Calculated properties

rutile-type rhodium(IV) oxide (+0.75% uniaxial strain along [110]) was studied in GGA-PBEsol, where its lattice constant a equals 4.481 angstrom, its length of lattice vector c equals 3.072 angstrom, its volumetric mass density equals 7.263 g cm⁻³, its nearest-neighbor distance averaged over all atoms equals 1.944 angstrom, its minimum distance from O to its nearest neighbors equals 1.937 angstrom and its longest O bond length in the first coordination shell equals 1.968 angstrom. In the lab, unstrained RhO2 (P42/mnm) shows a = 4.486, c = 3.088 Å (powder) and a density of 7.2 g/cm³.
hexagonal trisodium phosphide in P6_3/mmc was studied in GGA-PBEsol, where its polycrystalline shear modulus in the Voigt-Reuss-Hill approximation equals 15.33 GPa, its VRH Young's modulus equals 38.42 GPa, its single-crystal elastic constant C11 equals 51.26 GPa, its single-crystal elastic constant C12 equals 20.95 GPa and its single-crystal elastic constant C13 equals 6.85 GPa.
Bi2CaMn in I-4m2 (+4.5% uniaxial strain along [100], other dimensions held) was studied in PET-OMat-S (machine-learned potential), where its E_strained − E_unstrained equals 11.81 meV/atom and its applied uniaxial stress (σ > 0 for tension) equals 2.927 GPa.
Pt7Rh3 in P3m1 was studied in GGA-PBEsol, where its electronic DOS in a window of about ±0.2 eV centered on the Fermi energy equals 1.848 states/eV per atom and its spin polarisation in the vicinity of the Fermi level equals 0.43 %.
Within PBE+D3(BJ), Sb4As3I3 in C2/m is found to have an electronic DOS in a window of about ±0.2 eV centered on the Fermi energy of 0.439 states/eV per atom.
Within GGA-PBE, cubic antiperovskite INa3O (-2.4% biaxial strain in the (001) plane) is found to have a low-frequency dielectric constant of 8.0.
Within optB88-vdW, HfS2Se2Sn in P3m1 (remark: without LO-TO splitting) is found to have a highest Γ-point phonon frequency of 314 cm-1.
Within PET-OMat-S (machine-learned potential), RuSi4TaTi2 in Pmmm (remark: without LO-TO splitting) is found to have a highest Γ-point phonon frequency of 393 cm-1.
GaHgSSe in R3m was studied in TPSS, where its electronic DOS in a window of about ±0.2 eV centered on the Fermi energy equals 0.555 states/eV per atom.
Within HSE06@PBE, Hf2KLaO6 in Amm2 is found to have a calculated bandgap energy of 5.50 eV.
Within GGA-PBE, ordered Sn0.5Ge0.5 in I-4m2 (+2.4% uniaxial strain along [110]) is found to have a strain averaged over the two transverse directions of -0.573 %.
SSeTeZn3 in P3m1 was studied in PET-OMat-S (machine-learned potential), where its B0 equals 53 GPa.